Simulation summary

Within rVV10, hexagonal Sb₂Te (uniaxially strained by +3% along [112̄0], zero transverse strain) is found to have an electronic DOS in a window of about ±0.2 eV centered on the Fermi energy of 0.072 states/eV per atom, a strain-induced change in total energy of 6.685 meV atom⁻¹ and a uniaxial tensile stress (negative in compression) of 2.054 GPa.
PbCdSTe in I4̄m2, tetragonal was studied in r2SCAN, where its unit cell dimension a equals 6.133 Å, its c-axis length equals 11.83 Å, its volumetric mass density equals 7.155 g/cm3 and its mean distance to the closest neighbouring atom equals 2.870 Å.
3R-tungsten disulfide in R3m, rhombohedral was studied in GFN1-xTB (tight binding) (remark: doubtful: it relaxed to a cell whose proportions differ from the given one's by over 8%), where its calculated direct band gap equals 2.160 eV. Measurements on it find a smallest direct gap of 2.06 eV (3R, 77 K, A exciton transition energy, exciton binding not added).
Within WC, CoCu2Al4 in Cmmm is found to have an electronic DOS in a window of about ±0.2 eV centered on the Fermi energy of 0.288 states/eV per atom.
Within r2SCAN, Ga5C3N in P63mc is found to have an elastic Debye temperature θ_D of 596.2 K.
tetragonal strontium tungstate ((110) biaxial strain, ε_∥ = -3.6%, ε_⊥ = 0) was studied in WC, where its calculated direct band gap equals 4.358 eV.
C₆H₆TlIO₂ in P1̄, triclinic (constrained to the C₆H₆AlIO₂ lattice) was studied in rVV10, where its CBM effective mass equals 0.91 m_0.
Within PBEsol, FeCuGa₂ in P4/mmm, tetragonal (ε_[001] = +2.4%, uniaxial) is found to have a total magnetic moment per atom of 0.40 μB/atom.
Within PBEsol, LiCdInSe₃ in Cm, monoclinic is found to have an E_form of -0.74 eV atom⁻¹.
Within r2SCAN, γ-Nb4N3 in I4/mmm (+0.75% uniaxial strain along [110]) is found to have an electronic DOS in a window of about ±0.2 eV centered on the Fermi energy of 0.366 states/eV per atom, a strain-induced change in total energy of 0.823 meV atom⁻¹ and a uniaxial tensile stress (negative in compression) of 2.974 GPa.
PtPd₆Cu in P4/mmm, tetragonal was studied in PET-OMat-S (machine-learned potential), where its bulk modulus K equals 172 GPa.
Co3Ni2 in P4/mmm was studied in r2SCAN, where its total magnetic moment per atom equals 1.37 μB/atom. Experiment gives Co0.6Ni0.4 (alloy, Fm-3m) a saturation moment per atom of 1.33 μB.
C9H8BrNTe in P-1 was studied in CAM-B3LYP, where its calculated direct band gap equals 4.434 eV.
Within r2SCAN, B₆As₅Sb in Pm, monoclinic is found to have a calculated bandgap energy of 1.07 eV.
V₂Pt₃ in Immm, orthorhombic (biaxially strained by -3% in the (100) plane) was studied in PBEsol, where its volume per atom equals 13.5 Å^3/atom.
Cu₃SbSe₄ in I4̄2m, tetragonal was studied in PET-OMAD-S (machine-learned potential), where its volume per atom equals 22.1 Å^3/atom. Experiment gives Cu3SbSe4 (I-42m) a volume of 22.59 Å³/atom (diffraction).